Formula & Space group & System & Functional & Remark & Result & observed \\
\hline
TiCrSe2 & P-31m & - & TM & doubtful & formation energy per atom -0.73 eV atom⁻¹ & - \\
BaSrTe2 & R3m & - & PBEsol+D3(BJ) & - & theoretical E_gap 1.82 eV & - \\
Sc2RuIn & P4/mmm & - & PBEsol & - & resistivity–mean free path product in the basal plane 21.35 10⁻¹⁶ Ω m²; ρλ along the c-axis 11.60 10⁻¹⁶ Ω m² & - \\
Li3Cl2At & Imm2 & +2.4% equibiaxial strain in (001) & HSE06 & - & theoretical E_gap 4.32 eV & - \\
W2GaC & R3m & fixed V2GaC cell & OFR2 & - & N(E) within ~0.2 eV of E_F 0.480 states/eV per atom; average band velocity magnitude at E_F 4.373 10⁵ m/s & - \\
YLuV2Se8 & I-4 & - & HSE06 & - & ρ 5.607 g cm⁻³; mean NN distance 2.383 Å; unit-cell parameter a 6.355 Å; lattice parameter c 14.63 Å; mean bond length at the Y site for 8-fold coordination 2.991 Å; mean bond length at the Lu site for 8-fold coordination 2.961 Å & - \\
R-Nb2O5 & C2/m & - & r²SCAN & - & lowest ω_opt(Γ) (< 0 if imaginary) 125.3 cm-1; mean high-frequency relative permittivity 4.715; mean long-wavelength refractive index 2.171 & Nb2O5 (B, C2/c): refractive index = 2.64 (at 632.8 nm) \\
PbSnSSe & R3m & ε_biax = +2.4% in the (0001) plane, all other strains zero & PBEsol & - & E_strained − E_unstrained 11.22 meV per atom; average in-plane normal stress (+ tensile, − compressive) 2.743 GPa & - \\
Ag2Si & R-3m & - & optB88-vdW & - & N(E) within ~0.2 eV of E_F 0.235 states/eV per atom & - \\
La2In2O2Se3S & Pmc21 & - & PBEsol & doubtful & mean high-frequency relative permittivity 8.668; mean long-wavelength refractive index 2.944 & - \\
Ni10SnGe & C2/m & - & PBEsol & - & bulk modulus 210 GPa & - \\
copper indium telluride (CuInTe2) & R3m & - & r2SCAN-L & - & N(E) within ~0.2 eV of E_F 0.112 states/eV per atom & - \\
Sr2CaO2ClBr & I4mm & - & r²SCAN & - & lowest ω_opt(Γ) (< 0 if imaginary) 55.22 cm-1; mean high-frequency relative permittivity 3.360; mean long-wavelength refractive index 1.833; linear birefringence (e-ray index minus o-ray index) 0.008 & - \\
Y3AsTe2 & P-3m1 & +1.5% equibiaxial strain in (0001) & r²SCAN & - & out-of-plane strain ε_⊥ for the (0001) orientation -1.532 % & - \\
MgAuGa & F-43m & - & PBEsol & - & V/N 19.8 Å³/atom & MgAuGa (P-62m): volume = 17.62 Å³/atom (296 K, diffraction) \\
ScAlN2 & P-4m2 & +2% equibiaxial strain in (001) & PBEsol & without LO-TO splitting & highest optical phonon frequency at Γ 628 cm-1 & - \\
LiIrBiAsO6 & R3 & - & r²SCAN & - & ρ 7.828 g cm⁻³; mean NN distance 1.919 Å; unit-cell parameter a 5.173 Å; lattice parameter c 15.90 Å; mean bond length at the Bi site for 6-fold coordination 2.452 Å; mean bond length at the As site for 6-fold coordination 1.872 Å & - \\
Y2PtAu & P4/mmm & - & WC & - & formation energy per atom -1.04 eV atom⁻¹ & - \\
K2NaLiCu4Se4 & C2/m & - & MACE-MPA-0 (machine-learned potential) & - & polycrystalline shear modulus in the Voigt-Reuss-Hill approximation 16.50 GPa; VRH-averaged elastic modulus E 42.33 GPa; maximum phonon frequency at Γ (simulation cell) 202.9 cm-1; isotropic Poisson ratio (VRH) 0.283; polycrystalline longitudinal sound velocity 3.568 km s⁻¹; v_t (polycrystal) 1.963 km s⁻¹ & - \\
NiZnGa & Pmmm & - & LDA & - & V/N 14.2 Å³/atom & - \\
HfTi3C4 & Cmmm & - & HSE06 & - & N(E) within ~0.2 eV of E_F 0.097 states/eV per atom & - \\
Cs2Rb2AuI2Br & Cmmm & - & optB88-vdW & doubtful: it includes the strain energy of another functional's geometry & ΔH_mix relative to Cs2Rb2AuBr3 (Cmmm) and Cs2Rb2AuI3 (Cmmm) 6.283 meV per atom & - \\
SnTiPtSe6 & R3 & - & HISS & - & theoretical E_gap 1.08 eV & - \\
BaAu2Ga2 & I4/mmm & - & vdW-DF-C09 & without LO-TO splitting & highest optical phonon frequency at Γ 165 cm-1 & - \\
KIn4 & I4/mmm & - & r²SCAN & - & V/N 29.9 Å³/atom & - \\
CuPt-ordered InGaP2 & - & - & HSE06 & - & theoretical minimum direct energy gap 1.516 eV & band gap = 1.85 eV (CuPt-ordered, 298 K, ordered alloy, smallest gap observed) \\
solid hydrogen peroxide (HO) & P41212 & at 4 GPa & DD-RSH-CAM & - & theoretical minimum direct energy gap 10.99 eV & - \\
SrMg3Cu2 & P6/mmm & - & r²SCAN & - & V/N 22.1 Å³/atom & - \\
MgCdF4 & I41md & - & HSE06 & - & theoretical E_gap 6.24 eV & - \\
Hf2SnS3Se3 & P3m1 & ε_biax = +3% in the (0001) plane, all other strains zero & rVV10 & - & E_strained − E_unstrained 18.71 meV per atom; average in-plane normal stress (+ tensile, − compressive) 3.818 GPa & - \\
AlGaS3 & Cc & - & HSE12s & - & theoretical E_gap 3.49 eV & - \\
Mg2HgZn2Te5 & R3m & +4.5% shear, axes [0001] and [11-20] & HSE06 & without LO-TO splitting & highest optical phonon frequency at Γ 282 cm-1 & - \\